DFT results

Task: estimate the rVV10 result for an ultrathin sheet of tin monoxide (SnO) (space group Pmn21) (2 layers).
Answer: ionization potential (IP) 5.3 eV
Experimentally, SnO (P4/nmm) has an ionisation energy of 4.65 eV (film, p-type, measured in air, photoelectron spectroscopy in air).

Task: estimate the PBEsol result for InAlO3 (space group P63/mmc).
Answer: computed largest spacing between adjacent energy levels near the Fermi level 2.329 eV and computed energy gap between occupied and unoccupied states 2.329 eV

Q: What does vdW-DF-cx give for an ultrathin sheet of ordered WS1.5Se0.5 (space group Pm) (2 layers) (remark: doubtful)?
A: The CBM depth below vacuum is 3.9 eV.

Task: estimate the r²SCAN result for the (11-20) surface of MgCdSe2 (space group R3m) (4.3 Å film).
Answer: ionization potential (IP) 6.4 eV

Q: What does WC give for ferroelectric LiNbO3 (space group R3c)?
A: The V/N is 11 Å^3/atom.
When it is measured, the volume is 10.62 Å³/atom (293 K, diffraction).

Task: estimate the r²SCAN result for the (10-10) surface plane of MgYGa (space group P-62m) (12.3 Å film).
Answer: WF 3.3 eV

Q: What does PBEsol give for the (0 0 1) surface plane of Hf2TiN3 (space group I4/mmm) (20.2 Å film) (remark: doubtful: it includes the strain energy of another functional's geometry)?
A: The surface energy γ is 1.6 J/m².

Task: estimate the r2SCAN+D3(BJ) result for a neutral nitrogen-site vacancy (V(N)) in silver nitrite (AgNO2) (space group Imm2) (32-atom cell).
Answer: average outward breathing displacement of the defect's nearest neighbours -0.579 Å and maximum host-atom displacement Δr_max 0.920 Å

Task: estimate the B3LYP result for a neutral barium-site vacancy (V(Ba)) (site 1 of 2) in Ba3ZrHf2O9 (space group P4/mmm) (30-atom cell) (remark: doubtful).
Answer: net spin magnetisation per cell 0.001 μB

Q: What does LDA give for B substituting for N in rock-salt InN (space group Fm-3m) (1 in 16) (remark: doubtful: the average over energy may be far from the value at the Fermi level itself, and can even change the other way)?
A: The near-Fermi-level density of states (DOS, window half-width ≈ 0.4 eV) is 0.245 states/eV per atom.

Q: What does PBE give for diiron arsenide (Fe2As) (space group P-62m)?
A: The V/N is 13 Å^3/atom.
In the lab, Fe2As (P4/nmm) shows a volume of 13.10 Å³/atom (diffraction).

Q: What does PBE give for substitutional molybdenum on the niobium site (Mo(Nb)) (site 2 of 3) in TaNb3C3 (space group R3m) (under +1.5% of biaxial strain in the (0001) plane (on the ordered crystal's own axes), 1 in 12)?
A: The cell parameter a is 3.187 Å, the cell parameter along the c axis is 30.28 Å, the ⟨dNN⟩ (dopant site, 3-fold coordination) is 2.149 Å and the relative change in mean atomic volume is -0.552 %.